## MgCd7Te16 (P-1, triclinic)
r2SCAN+rVV10 results
V/N: 31 Å^3/atom

## KGaSb3As (Pnma, orthorhombic)
r2SCAN+rVV10 results
V/N: 30 Å^3/atom

## ScMnFe4 (F-43m, cubic)
r2SCAN results
V/N: 14 Å^3/atom

## MgS5 (P4_2, tetragonal)
HSE06 results
V/N: 44 Å^3/atom

## In4Te2Se (Pnnm, orthorhombic)
r2SCAN+rVV10 results
V/N: 30 Å^3/atom

## SrCaSn2O6 (Pmc2_1, orthorhombic)
HSE06 results
V/N: 13 Å^3/atom

## Sc7ZrNb2N10 (R-3m, rhombohedral)
r2SCAN results
V/N: 11 Å^3/atom

## Cs2AgTaTe4 (Fddd, orthorhombic)
r2SCAN results
V/N: 42 Å^3/atom

## LiGe (Cmcm, orthorhombic)
rev-vdW-DF2 results
V/N: 17 Å^3/atom
expt.: LiGe (I41/a): volume 17.23 Å³/atom (293 K, diffraction)

## MgScAlO4 (Imma, orthorhombic)
r2SCAN results
V/N: 11 Å^3/atom

## NaMg2Bi2 (C2/m, monoclinic)
LDA results
V/N: 28 Å^3/atom

## Dy2Ni2Sn (P4/mbm, tetragonal)
r2SCAN results
V/N: 19 Å^3/atom

## Mg3MoO6 (R3, rhombohedral)
r2SCAN results
V/N: 10 Å^3/atom

## Bi2Ta3V3S12 (Amm2, orthorhombic)
HSE06 results
V/N: 20 Å^3/atom

## LiAlP2S6 (P-31c, trigonal)
HSE06+D3 results
V/N: 19 Å^3/atom

## Al2SnSi2O8 (C2/c, monoclinic)
r2SCAN results
V/N: 14 Å^3/atom

## Zn4SnS6 (C222, orthorhombic)
HSEsol results
V/N: 21 Å^3/atom

## CaCu4P2 (R-3m, rhombohedral)
r2SCAN results
V/N: 15 Å^3/atom

## RuOsSi3 (Pbcn, orthorhombic)
r2SCAN results
V/N: 14 Å^3/atom

## ZrTiN2 (P6_3/mmc, hexagonal)
HSE06 results
V/N: 11 Å^3/atom

## (OF2)(SF6) (Cc, monoclinic)
r2SCAN+rVV10 results
V/N: 13 Å^3/atom

## HfBi6Te2 (P-3m1, trigonal)
r2SCAN+D4 results
V/N: 35 Å^3/atom

## Ga3Al7Se15 (Cc)
r2SCAN results
V/N: 25 Å^3/atom

## 2H-BaMnO3 (P6_3/mmc, hexagonal)
r2SCAN+U results
V/N: 14 Å^3/atom
expt.: volume 13.54 Å³/atom (diffraction)

## AcPSe3 (P2_1/m, monoclinic)
r2SCANh results
V/N: 26 Å^3/atom

## LiPd2Cu2 (R-3m, rhombohedral)
r2SCAN results
V/N: 13 Å^3/atom

## LiTiO2 (P-4m2, tetragonal)
r2SCAN results
V/N: 9 Å^3/atom

## GaTaO4 (Cmmm, orthorhombic)
r2SCAN results
V/N: 11 Å^3/atom

## Sc4CON2 (R-3m)
r2SCAN results
V/N: 12 Å^3/atom

## CsAgSiTe3 (P222_1, orthorhombic)
r2SCAN+rVV10 results
V/N: 37 Å^3/atom

## Bi2MoTe2 (R-3m)
r2SCAN+rVV10 results
V/N: 31 Å^3/atom

## NdDyNi3P3O (P4/nmm, tetragonal)
revTPSS results
V/N: 14 Å^3/atom